Calculated properties

## ordered CuInTe1.5S0.5 (space group C2), +2.4% uniaxial strain along [001]
PET-OMat-S (machine-learned potential) results
volume: 28.7 Å³/atom

## PbSn2ZnTe4 (space group P4mm), at 4 GPa
r2SCAN results
volume: 28.7 Å³/atom

## BaAl2TiO6 (space group I-42m)
MACE-MPA-0 (machine-learned potential) results
volume: 11.1 Å³/atom

## zirconium dodecaboride (space group Fm-3m), +1.2% biaxial strain in the (111) plane
r2SCAN results
volume: 7.9 Å³/atom
measured: unstrained ZrB12 (Fm-3m): volume 7.81 Å³/atom (140 K, diffraction)

## Sr3In2O6 (space group I4/mmm)
SevenNet-0 (machine-learned potential) results
volume: 16.3 Å³/atom

## WPd6Au2 (space group C2/m)
MACE-MPA-0 (machine-learned potential) results
volume: 15.8 Å³/atom

## Ba2LaIrO6 (space group C2/m), -0.5% biaxial strain in the (001) plane
PBEsol results
volume: 15.4 Å³/atom

## VCrMnGe (space group F-43m)
MACE-MPA-0 (machine-learned potential) results
volume: 12.3 Å³/atom